Simulation summary

[HSE] CaScCu2Si2 (space group P-3m1): B_0 = 79 GPa
[B3PW91] In3P2N (space group P3m1) (remark: doubtful: the run may have ended in a false, metastable or unconverged electronic or spin state): computed direct band gap = 0.319 eV
[HSE06+D3] TeBr3 (space group Cm), at 0.5 GPa: computed VBM–CBM gap = 2.9 eV
[MS-PBEl] La2AgMg (space group Amm2) (remark: doubtful): electronic DOS in a window of about ±0.2 eV centered on the Fermi energy = 0.958 states/eV per atom
[HISS] LaAlSi (space group P-6m2) (remark: doubtful): average band velocity magnitude at E_F = 4.716 10⁵ m/s
[GGA-PBEsol] SrCu2GeSi (space group I4mm): B_0 = 89 GPa
[r²SCAN] SrCu2O4 (space group Pmna) (remark: without LO-TO splitting): highest-frequency Γ mode without LO–TO splitting = 692 cm-1
[r²SCAN] SrNbNO2 (space group I4cm), -0.5% uniaxial strain along [110] (remark: without LO-TO splitting): highest-frequency Γ mode without LO–TO splitting = 926 cm-1
[WC] TaSi2C3 (space group I-4m2): electronic DOS in a window of about ±0.2 eV centered on the Fermi energy = 0.362 states/eV per atom
[DFT-LDA] KNa5O2S (space group Cm): mixing enthalpy with respect to P-31m K6O2S and P-31m Na6O2S = -5.717 meV/atom
[r²SCAN] NbMoGe4 (space group C2/m): a = 8.999 Å, b-axis length = 3.344 Å, lattice constant c = 6.719 Å, crystallographic density D_x = 8.483 g/cc, average nearest-neighbour interatomic distance = 2.718 Å, β (conventional cell) = 111.8 °
[r²SCAN] Ti4Co3Cu (space group Pmmm), +4.5% shear strain between [100] and [010] (remark: doubtful; without LO-TO splitting): highest-frequency Γ mode without LO–TO splitting = 299 cm-1
[r²SCAN] Ta3Mo5 (space group Im-3m): atomic volume = 16 Å³ per atom
[r²SCAN] ZrTiO4 (space group C2), +1.5% biaxial strain in the (001) plane: strain component in the direction normal to (001) = -1.685 %
[r²SCAN] Ba3S2Te (space group P-3m1): m_h* (harmonic average over directions) = 0.685 m_0
[GGA-PBEsol] α-Al4SiC4, +1.5% biaxial strain in the (0001) plane: strain energy E_s = 7.097 meV/atom, half-trace of the in-plane stress tensor (compression negative) = 6.555 GPa
[mBEEF] K2Na2Mg3ZnP4 (space group Fmm2): E_form = -0.7 eV atom⁻¹
[r²SCAN] CsRbO2Cl (space group Cm): E_form = -1.3 eV atom⁻¹
[optB88-vdW] ScRhCuZn (space group F-43m): E_form = -0.5 eV atom⁻¹
[GGA-PBEsol] MgZr2Al (space group P4/mmm): B_0 = 82 GPa
[HSE06@PBE] vacancy-ordered double perovskite Cs2TeBr6: computed VBM–CBM gap = 2.7 eV; vs measured: optical gap = 2.2 eV (optical)
[MS-B86bl] RhAl3 (space group P63/mmc): atomic volume = 15 Å³ per atom
[r²SCAN] Ti4Fe (space group I4/m), at 3 GPa: a = 7.095 Å, lattice constant c = 2.981 Å, crystallographic density D_x = 5.475 g/cc, average nearest-neighbour interatomic distance = 2.537 Å, smallest first-neighbour distance of titanium = 2.537 Å, distance from Ti to its farthest first-shell neighbor = 2.981 Å
[GGA-PBEsol] MgAl2Se4 (space group P-42m): polarization-averaged long-wavelength refractive index = 2.390, birefringence Δn (n_e − n_o) = -0.084
[DFT-LDA] Sr4SnP (space group P4/mmm): E_form = -0.8 eV atom⁻¹
[DFT-LDA] Ge2SeTe (space group R3m), +1% biaxial strain in the (0001) plane: atomic volume = 25 Å³ per atom
[rVV10] CuAlCOCl4 (space group P-1), -0.5% uniaxial strain along [100]: strain energy E_s = 0.035 meV/atom, σ_uniaxial (tensile > 0) = -0.075 GPa
[AM05] B2Al3P3Sb2 (space group R3m): electronic DOS in a window of about ±0.2 eV centered on the Fermi energy = 0.134 states/eV per atom
[optB88-vdW] Ga4BAs5 (space group R3m) (remark: doubtful: it includes the strain energy of another functional's geometry): E_form = -0.1 eV atom⁻¹
[PET-OMAD-S+D3(BJ) (machine-learned potential)] Na2InGaH4 (space group Amm2): polycrystalline shear modulus in the Voigt-Reuss-Hill approximation = 11.45 GPa, E_Hill = 29.23 GPa, ν (Hill average) = 0.277, polycrystalline longitudinal sound velocity = 3.364 km s⁻¹, transverse elastic wave velocity in the polycrystal = 1.869 km s⁻¹, elastic-constant Debye temperature T_D = 252.1 K
[HSE] NaKInGaF6 (space group F-43m): computed VBM–CBM gap = 5.1 eV
[DD-PBE0] Ga2Al2As3Sb (space group Amm2): computed VBM–CBM gap = 0.6 eV